According to DFT (r2SCAN), HgAg2SiSe3S [P1] has an ε_∞ (r2SCAN) of 7.69.
At the the study of a defect (r²SCAN, against HSE06's band edges) level, an interstitial hydrogen atom (H_i) in GaHg2AgS4 [I-42m] shows an E_f(defect) at E_F = (E_V + E_C)/2 for the most favorable chemical potentials of 0.63 eV.
At the band alignment in G0W0 (on r²SCAN's bands) level, the (001) surface of NbBaKS4 [Pnma] (remark: about 0.5 eV more on a face of like energy) shows an IP (G0W0, most stable surface) of 5.89 eV and a depth of the G0W0 quasiparticle conduction band edge below the vacuum level of 2.30 eV.
According to DFT (r2SCAN), TiPd4In3 [I4/mmm] has an atomic volume of 16.9 Å³/atom.
At the hybrid DFT (HSE06) level, TiCaLi2O4 [I-42m] shows a calculated bandgap energy of 6.40 eV.
According to the study of doping limits (r²SCAN, against HSE06's band edges), Ag2KSbS4 [I-42m] has an n-type pinning energy below the CBM of 0.53 eV.
Experimentally, MnNbP (Pnma) has an ordered moment of 1.2 μB (orthorhombic Pnma, for Mn, earlier magnetic structure determination). At the DFT (r2SCAN) level, MnNbP [Pnma] shows a highest magnetic moment on any atom of 2.48 μB, a saturation magnetic polarisation J_s of 0.00 T, a magnitude of the spin polarization at the Fermi level of 0.00 % and an energy of the lowest non-ferromagnetic order relative to the ferromagnetic state of -95 meV per magnetic atom.
At the DFT (r2SCAN) level, the (103) surface of GaAgPd2 [P4/mmm] shows a workfunction of 4.59 eV.
At the DFT (r2SCAN) level, Ca3Cu2Pb2As4 [P-3m1] shows a shear modulus of 25 GPa and a Young modulus of 61 GPa.
According to DFT (r2SCAN), BiCd2AlO6 [P21/c] has an enthalpy of formation of -1.64 eV atom⁻¹.
According to r²SCAN with independent particles and HSE06's gap, at long wavelengths, ZrCuSiAs-type LaZnAsO [P4/nmm] (gap: HSE06, wavelength: 589, thickness: 500) has an independent-particle refractive index in the long-wavelength limit of 2.94 and a long-wavelength birefringence in the independent-particle approximation of 0.178.
At the DFT (r2SCAN) level, GaZn2AsN4 [Pmn2_1] shows a crystal density of 6.04 g cm⁻³, an E_hull (compound itself excluded from the hull) of 11 meV per atom and an energy of cohesion of 3.73 eV atom⁻¹.
According to DFT (r2SCAN), AsPO5 [P2_12_12_1] has an enthalpy of formation of -1.74 eV atom⁻¹.
At the G0W0@r²SCAN level, Bi2PrO4Cl [P4/mmm] (against: CdTe) (remark: 4f levels left out) shows a calculated G₀W₀ quasiparticle band gap of 2.59 eV.
At the DFT (r2SCAN) level, ordered Hf0.5Ti0.5O2 [Cmmm] shows a magnetic moment of 0.00 μB/atom.
At the DD-RSH-CAM with spin-orbit coupling level, HfSeS [P3m1] shows a calculated E_g^dir − E_g (DD-RSH-CAM) of 1.00 eV.
According to r²SCAN+rVV10, the (210) surface of alpha-MoCs2O4 [Pnma] has a surface energy per unit area of 0.35 J m⁻².
According to r²SCAN+rVV10, In4Ba9 [I4/m] has a bulk modulus B_0 of 18 GPa.
According to DFT (r2SCAN), Ga2Cu4Sr [I4/mcm] has a shear modulus of 34 GPa and a Young modulus of 92 GPa.
Experiment gives Al2Ca3Si3O12 (Ia-3d) a shear modulus of 108.9 GPa (grossular, garnet, single crystal, 298 K, 99 mol% grossular). At the DFT (r2SCAN) level, Al2Ca3Si3O12 [Ia-3d] shows a shear modulus of 109 GPa and a Young modulus of 269 GPa.
According to DFT (LDA), BiSb2Te3 [P-3m1] has an enthalpy of formation of -0.13 eV atom⁻¹.
According to r²SCAN+rVV10, La7Mo7O30 [R-3] (remark: the magnetic order is undecided) has a highest magnetic moment on any atom of 1.10 μB, a saturation magnetic polarisation J_s of 0.06 T and an energy of the lowest non-ferromagnetic order relative to the ferromagnetic state of 2 meV per magnetic atom.
According to r²SCAN+rVV10, the (213) surface of chalcopyrite MgGeSb2 (remark: may be polar) has a surface energy per unit area of 0.70 J m⁻².
At the DFT (r2SCAN) level, the (100) surface of CuPt2Zr [Pmmn] shows a workfunction of 4.40 eV.
According to DFT (r2SCAN), a neutral vacancy on the nitrogen sublattice (V_N) in IrHf3N [Cmcm] (N-rich limit) has a formation enthalpy of 4.54 eV.
At the DFT (r2SCAN) level, Zn3AuPa2 [Fmmm] shows a crystal density of 12.15 g cm⁻³, an E_hull (compound itself excluded from the hull) of 8 meV per atom, an energy of cohesion of 3.64 eV atom⁻¹ and a density of states at the Fermi energy of 0.87 per eV per atom.
At the DFT (r2SCAN) level, the (001) surface of SnMgCu2Te4 [I-42m] shows a VBM depth below vacuum of 4.93 eV.
At the DFT (r2SCAN) level, a neutral vacancy on the zinc sublattice (V_Zn) in ordered Cd0.2Zn0.8S [R3m] shows a M_tot(with vacancy) − M_tot(pristine) of 0.00 μB.
At the hybrid DFT (HSE06) level, AlScZnO4 [Cmcm] shows a calculated bandgap energy of 4.70 eV.
According to the study of a defect (r²SCAN, against HSE06's band edges), an interstitial bromine atom (Br_i) in Ga2Sr2O5 [Pbca] has an E_f(defect) at E_F = (E_V + E_C)/2 for the most favorable chemical potentials of 4.28 eV and a formation energy of the interstitial with the Fermi level at midgap, referenced to the pure element of 2.90 eV.
At the DFT (r2SCAN) level, the (2-1-13) surface of CaSbO3 [R3] (remark: perhaps lowered by a distortion) shows a surface energy per unit area of 0.56 J m⁻².
According to DFT (r2SCAN), the (001) surface of RhRu [Pmma] has a surface energy per unit area of 2.66 J m⁻².